First-principles data

[DFT-PBEsol] CdSr₂O₃ (Immm, orthorhombic): cell volume per atom = 15.4 Å^3/atom
[DFT-HSE06] Sr₄In₅La (P4/mmm, tetragonal): cell volume per atom = 33.2 Å^3/atom
[SevenNet-l3i5 (machine-learned potential)] V₅Al₂C₃ (R3̄m, rhombohedral): cell volume per atom = 11.5 Å^3/atom
[SCAN] AgGe (P6/mmm, hexagonal): cell volume per atom = 20.1 Å^3/atom
[DFT-r2SCAN] Ta₅Mo (Cmmm, orthorhombic), under 16 GPa pressure: cell volume per atom = 16.5 Å^3/atom
[PET-MAD-S 1.6 (machine-learned potential)] TaPd₇ (Fm3̄m, cubic): cell volume per atom = 15.2 Å^3/atom
[DFT-PBEsol] face-centered cubic Sb: cell volume per atom = 26.2 Å^3/atom; vs measured: volume = 24.49 Å³/atom (diffraction)
[DFT-HSE06] Cs₂Te₅ (C2/m, monoclinic): cell volume per atom = 43.8 Å^3/atom
[DFT-r2SCAN] MoCo3Pt4 (I4/mmm): cell volume per atom = 13.9 Å^3/atom
[r2SCAN+D3(BJ)-ATM+SOC] C₅H₃BrN₂O₂ (P1, triclinic), under 4 GPa pressure: cell volume per atom = 10.0 Å^3/atom
[SevenNet-l3i5 (machine-learned potential)] HfZrSn₂S₈ (C2/m, monoclinic): cell volume per atom = 24.3 Å^3/atom
[PET-OMAD-S (machine-learned potential)] CaLi₂Al (P6₃/mmc, hexagonal): cell volume per atom = 22.1 Å^3/atom
[SevenNet-0 (machine-learned potential)] HfNiGa₂ (Cmcm, orthorhombic): cell volume per atom = 15.4 Å^3/atom; vs measured: HfNiGa2 (I4mm): volume = 15.16 Å³/atom (diffraction)
[DFT-PBEsol] TiWCoCu (Pm): cell volume per atom = 13.2 Å^3/atom
[DFT-PBEsol] GaIn3P3As (Pm): cell volume per atom = 24.7 Å^3/atom
[DFT-r2SCAN] SnGeCSi₅ (P222, orthorhombic), -3% uniaxial strain parallel to [001]: cell volume per atom = 18.7 Å^3/atom